Computed values

WMoIrCo4Cu (Pm) was studied in PET-OMat-S (machine-learned potential), where its formation energy equals -0.02 eV per atom. Within PBEsol, a (11-20)-oriented surface of Cd4SSeTe2 (R3m) (d_slab = 11.0 Å) is found to have an ionization potential of 5.42 eV. Pb3SnGe2P6 (P31m) was studied in r2SCAN+D3(BJ), where its volume equals 28.2 Å³ per atom. Within PBE, a (010)-oriented surface of GaTaO4 (Pmc2_1) (d_slab = 10.0 Å) is found to have a mean distance to the nearest neighbour of 1.954 Å, a distance between the film's outermost nuclei of 9.216 Å and a shortest distance between two atoms of 1.930 Å. Within PBE, P_{Ge} (site 1 of 3) in SiGe (P3m1) (substitution level 1/12) (remark: doubtful: it includes the strain energy of another functional's geometry) is found to have a substitution energy of 0.27 eV. Within r2SCAN, a (001)-oriented surface of tetragonal NaBH4 (P4_2/nmc) (d_slab = 14.5 Å) is found to have a calculated band gap of 6.59 eV. Within PBE, cubic perovskite BaZrO3 is found to have a volume of 15.1 Å³ per atom. In the lab, it shows a volume of 14.73 Å³/atom (diffraction). Au_{Ni} in YNi2B2C (I4/mmm) (x_Au = 10%) was studied in PBEsol, where its lattice constant a equals 3.528 Å, its lattice constant c equals 10.46 Å, its mean distance from the doped site to its 4 nearest neighbours equals 2.230 Å and its change in volume per atom equals 2.701 %.